DFT results

Within r2SCAN meta-GGA, O₄TiW [Cmmm, No. 65] (+2% uniaxial strain along [010]) is found to have a DOS within ~0.2 eV of EF of 0.571 states/eV per atom.

Within PBE0@PBE, HfO₇SiY₂ [Cm, No. 8] (+1% uniaxial strain along [001]) is found to have a calculated smallest valence-to-conduction band gap at the same k-point of 7.352 eV.

Within MACE-MPA-0 (machine-learned potential), Ge₂N₄Si [P2₁/m, No. 11] is found to have a V/N of 12 A^3/atom.

Within DFT (PBEsol), BaCoO₂ [P3₁21, No. 152] is found to have a calculated band gap of 0.0 eV.

Within CHGNet 0.3.0 (machine-learned potential), AlO₆Sr₂V [Fm3̄m, No. 225] is found to have a V/N of 11 A^3/atom.

NbS₆SbSr [P312, No. 149] was studied in RPBE (remark: doubtful), where its DOS within ~0.2 eV of EF equals 0.066 states/eV per atom.

Within DFT (PBE), GeO₆SiZr [P2, No. 3] is found to have a V/N of 19 A^3/atom.

Within PET-OMat-S (machine-learned potential), ordered GaP₀.₇₅As₀.₂₅ [Amm2, No. 38] is found to have a formation energy per atom of -0.4 eV atom⁻¹.

Within mBJ, thortveitite-type In₂O₇Si₂ is found to have a me* of 0.45 m_0.

Within DFT (PBE), Ca2CoPd2Sb4 [I4/mmm] is found to have a cell parameter a of 4.466 Å and a lattice constant c of 41.53 Å.

Within r2SCAN meta-GGA, NbO₁₀Ti₅ [Amm2, No. 38] is found to have a DOS within ~0.4 eV of EF of 0.517 states/eV per atom.

NiSn₂Zn [P3̄m1, No. 164] was studied in TPSS, where its total DOS at the Fermi energy equals 0.381 states/eV per atom and its Fermi-surface average of vF equals 9.118 10⁵ m/s.

Within GFN1-xTB (tight binding), ZrMo3S8 [Pmm2] (+2.4% biaxial strain in the (010) plane, other dimensions held) (remark: doubtful: it relaxed to a cell whose proportions differ from the given one's by over 8%) is found to have an E(ε) − E(0) of 11.61 meV per atom and a half-trace of the in-plane stress tensor (compression negative) of 3.962 GPa.

HfRhSi [P6̄2m, No. 189] was studied in LAK, where its formation energy per atom equals -1.0 eV atom⁻¹.

Within DFT (PBEsol), MoNaO₃ [R3̄c, No. 167] (+1% biaxial strain in the (0001) plane) is found to have a cell parameter a of 5.496 Å, a lattice constant c of 13.26 Å, a density ρ of 4.795 g/cm^3, a ⟨dNN⟩ of 2.083 Å, a minimum first-shell coordination distance d_min of Mo of 1.935 Å and a longest Mo bond length in the first coordination shell of 1.935 Å.

Within DFT (PBE), orthorhombic perovskite InLaO₃ (-1.5% uniaxial strain along [010]) is found to have a cell parameter a of 6.041 Å, a b-axis lattice constant of 8.221 Å, a lattice constant c of 5.795 Å, a density ρ of 6.963 g/cm^3, a ⟨dNN⟩ of 2.231 Å and a minimum first-shell coordination distance d_min of O of 2.193 Å. In the lab, InLaO3 (orthorhombic perovskite, Pnma) shows a = 5.722 Å (a, setting, on the paper's own axes).

wurtzite SiGe [P63mc] (+1.2% biaxial strain in the (0001) plane) was studied in r2SCAN meta-GGA, where its lowest ω_opt(Γ) (< 0 if imaginary) equals 82.62 1/cm.

Within TPSS, a sheet of LuNbN2Br2 (on the lattice of ScNbN2Br2) (remark: doubtful) is found to have an E_vac − E_VBM of 6.6 eV.

B2 AlNi (+3.6% uniaxial strain along [001]) was studied in EAM (force field), where its V/N equals 11 A^3/atom. Experiment gives unstrained AlNi (Pm-3m) a volume of 11.96 Å³/atom (diffraction).

Within DFT (PBEsol), a freestanding sheet of ClScTe (+1% biaxial strain in its plane) is found to have a lowest ω_opt(Γ) (< 0 if imaginary) of 125.7 1/cm.

Within DFT (PBE), ordered Ba₀.₅Sr₀.₅Pt₅ [P6/mmm, No. 191] (-2% biaxial strain in the (0001) plane) is found to have a perpendicular strain ε⊥ along the (0001) normal of 1.545 %.

AsB₄N₃ [Imm2, No. 44] was studied in MACE-MPA-0 (machine-learned potential) (remark: doubtful: it includes the strain energy of another functional's geometry), where its formation energy per atom equals -0.3 eV atom⁻¹.

Within rev-vdW-DF2, AgGaPtZn [F4̄3m, No. 216] is found to have a V/N of 16 A^3/atom.

Within DFT-LDA, Cs6OBr4 [R-3c] (remark: doubtful: it includes the strain energy of another functional's geometry) is found to have a formation energy per atom of -2.0 eV atom⁻¹.